DFT results

Formula & Space group & System & experimental value & Method & Result \\
\hline
ZrSnSe$_{4}$ & #44 & - & - & rev-vdW-DF2 & computed band gap 0.0 eV \\
ZrVCl6 & P-31c & - & - & r2SCAN+U+rVV10 & share of the heat-carrying phonons' scattering that is by four-phonon collisions at 300 K by the Boltzmann equation in r2SCAN+U 12.9 %; free path beyond which half of the heat is carried at 300 K by the Boltzmann equation in r2SCAN+U 15.4 nm \\
Zr$_{3}$SiC & #63 & - & - & DFT (r2SCAN) & density 6.04 g/cm³; energy above competing phases 29 meV/atom; cohesive energy 6.75 eV/atom; states at Fermi level 0.52 per eV per atom \\
Ag5Zn4 & I4/mmm & - & - & DFT (r2SCAN) & volume 16 Å³ per atom \\
GePN$_{3}$ & #4 & - & - & DFT (r2SCAN) & volume 12 Å³ per atom \\
NbMoB3 & Cmcm & - & - & DFT (r2SCAN) & shear modulus 217 GPa; Young's modulus 527 GPa \\
Cd$_{3}$Ga$_{2}$Te$_{6}$ & #5 & - & - & hybrid DFT (HSE06) & computed least direct gap 1.50 eV; computed band gap with spin-orbit coupling 1.22 eV; density 5.55 g/cm³; energy above competing phases 19 meV/atom \\
Mg$_{2}$Pd$_{5}$Te & #55 & - & - & DFT (r2SCAN) & width of the hyperbolic range of photon energy 0.00 eV; chroma C* 5.6; lightness L* 81; redness a* -2; yellowness b* 5; least plasma energy over polarisations 3.76 eV \\
Pd$_{5}$GeSb & #185 & gap: HSE06, wavelength: 365, period: 100, width: 30, height: 150 & - & Meep, on r2SCAN & wire-grid extinction ratio at 365 nm 21.4 dB; wire-grid transmittance at 365 nm 64 % \\
ScAlCO & #186 & - & - & PBEsol, with the gap widened to HSE06's & electronic permittivity with the gap widened to HSE06's 6.8; static permittivity with the gap widened to HSE06's 20.9 \\
CaPtZn$_{2}$ & #63 & (0 1 0) facet & - & DFT (r2SCAN) & work function 2.8 eV \\
BaRhIn$_{4}$ & #51 & - & - & DFT (r2SCAN) & bulk modulus 51 GPa \\
kusachiite (copper bismuthate) & - & - & volume = 14.96 Å³/atom (30 K, diffraction) & DFT (r2SCAN) & volume 15 Å³ per atom \\
Cu$_{3}$ZnV$_{4}$O$_{14}$ & #1 & - & - & r2SCAN+U & shear modulus 30 GPa; Young's modulus 80 GPa \\
ordered Zr$_{0.5}$Ti$_{0.5}$N & #166 & - & - & anisotropic Eliashberg theory in r2SCAN & superconducting temperature by anisotropic Eliashberg theory in r2SCAN, with any correction for spin-orbit coupling 13.7 K \\
MgNiIn4 & Cmcm & (021) surface, no spin & - & r2SCAN+rVV10 & surface energy 0.8 J/m² \\
MgV2O5 & Cmcm & - & - & HSE06, on the structure from r2SCAN+U, of the electrons alone, at long wavelengths & refractive index in HSE06 1.844; birefringence in HSE06 0.061 \\
Bi$_{3}$InSe$_{6}$ & #160 & temperature: 900, bands: hse06, doping: 19 & - & Boltzmann transport with scattering in proportion to the density of states (r2SCAN's bands fitted to HSE06's, with spin-orbit coupling) & Seebeck coefficient with 10¹⁹ electrons per cm³ at 900 K, with scattering in proportion to the density of states -167 μV/K; Seebeck coefficient with 10¹⁹ holes per cm³ at 900 K, with scattering in proportion to the density of states -55 μV/K \\
O3-type potassium chromite & - & (10$\bar{1}$1) facet & - & r2SCAN+U & surface energy 0.9 J/m² \\
orthorhombic ZnSnN2 & Pna21 & temperature: 600, carriers: holes, doping: 19 & - & r2SCAN's bands with HSE06's correction to the gap (with spin-orbit coupling) & computed band gap with spin-orbit coupling 1.36 eV \\
Fe$_{11}$O$_{12}$ & #2 & - & - & derived from displacements and Berry phases for the dielectric response (r2SCAN+U) & lowest polar vibration 116 cm⁻¹ \\
Ba$_{5}$V$_{3}$O$_{13}$ & #176 & - & - & HSE06, on the structure from r2SCAN & electronic permittivity 3.17 \\
Cu$_{6}$Mn$_{9}$O$_{20}$ & #8 & - & - & Meep, on r2SCAN+U with the gap of HSE06 & wire-grid extinction ratio at 248 nm 21.2 dB; wire-grid transmittance at 248 nm 47 % \\
kyawthuite (bismuth antimonate) & - & - & - & Boltzmann equation in r2SCAN & share of the lattice thermal conductivity that is tunnelling between modes at 300 K by the Boltzmann equation in r2SCAN 3.39 %; ratio of the best direction's lattice thermal conductivity to the worst's at 300 K by the Boltzmann equation in r2SCAN 1.74; lattice thermal conductivity in its worst direction at 300 K by the Boltzmann equation in r2SCAN 6.19 W/(m K); mean width of the phonons, as a share of their frequency, at 300 K by the Boltzmann equation in r2SCAN 1.43 %; mean lattice thermal conductivity at 300 K by the Boltzmann equation in r2SCAN 8.02 W/(m K) \\
HgGeSe & #11 & (1 0 $\bar{1}$) facet & - & r2SCAN+rVV10 & surface energy 0.4 J/m² \\
IrTe$_{6}$Cl$_{3}$ & #167 & - & - & r2SCAN+rVV10 & lattice thermal conductivity in its best direction at 300 K by the Boltzmann equation in r2SCAN 3.08 W/(m K) \\
Cd$_{3}$BeS$_{4}$ & #121 & - & - & a thermal average over PBEsol's bands (fitted to HSE06's) & electrons' conductivity mass 0.22 mₑ \\
Al2S3 & R-3c & - & - & AMSET without the carriers' screening of phonons (r2SCAN's bands fitted to HSE06's, with spin-orbit coupling) & mobility of holes at 600 K by AMSET 9 cm²/(V s); peak power factor with holes at 600 K by AMSET 11.9 μW/(cm K²); Seebeck coefficient with 10¹⁹ holes per cm³ at 600 K by AMSET 472 μV/K; peak figure of merit with holes at 600 K for an assumed lattice 0.51; mobility of holes at 600 K by AMSET along the second-best axis 9 cm²/(V s); rate at which polar phonons scatter holes in the pure crystal at 600 K 182.5 per ps \\
KSi$_{3}$As$_{3}$ & #55 & - & - & DFT (r2SCAN) & lattice thermal conductivity along a at 300 K by the Boltzmann equation in r2SCAN 1.29 W/(m K); lattice thermal conductivity along b at 300 K by the Boltzmann equation in r2SCAN 0.54 W/(m K); lattice thermal conductivity along c at 300 K by the Boltzmann equation in r2SCAN 6.01 W/(m K); free path beyond which half of the heat is carried at 300 K by the Boltzmann equation in r2SCAN 16.5 nm; mean lattice thermal conductivity with one isotope of each element at 300 K by the Boltzmann equation in r2SCAN 2.65 W/(m K); share of the heat-carrying phonons' scattering that is by four-phonon collisions at 300 K by the Boltzmann equation in r2SCAN 10.4 % \\
CaCdSeS & #156 & - & - & DFT (r2SCAN) & density 3.85 g/cm³; energy above competing phases 153 meV/atom; cohesive energy 3.62 eV/atom \\
Mg$_{3}$TcN$_{4}$ & #2 & - & - & DFT (r2SCAN) & net moment 0.0 μB per atom \\
La$_{2}$Pt$_{4}$Cu$_{3}$ & #64 & (1 3 0) facet & - & DFT (r2SCAN) & surface energy 1.3 J/m² \\